With revTPSS, we obtain for hexagonal Pt2B in P6_3/mmc a volume of 12.5 Å³/atom.

Calculations on spinel CoCr2O4 in Fd-3m (on the r2SCAN+U structure) with r2SCAN+U with independent particles and HSE06's gap, at 589 nm yield a refractive index of 2.20 and a birefringence of 0.000.

Calculations on tetragonal In2HgTe4 in I-42m with revTPSS yield a formation energy of -0.25 eV/atom.

Calculations on B2 CoHf with BEEF-vdW yield a lattice constant a of 3.173 Å. When it is measured, a = 3.164 Å (diffraction).

With HSE06 hybrid DFT, we obtain for CdCl2-type nickel(II) chloride (on the r2SCAN structure) (remark: on the structure from r²SCAN, of the electrons alone, at long wavelengths) a refractive index of 1.85 and a birefringence of 0.262.

With PBE0, we obtain for CdI2-type germanium diiodide a computed band gap of 3.31 eV. Measurements on it find a band gap of 2.59 eV (optical measurement).

Calculations on L21 SnMnPd2 with DFT (PBEsol) yield a volume of 15.8 Å³/atom. As measured, SnMnPd2 (Fm-3m) has a volume of 16.25 Å³/atom (diffraction).

Calculations on half-Heusler SnIrMn with LAK yield a volume of 20.3 Å³/atom. Experimentally, SnIrMn (F-43m) has a volume of 19.69 Å³/atom (diffraction).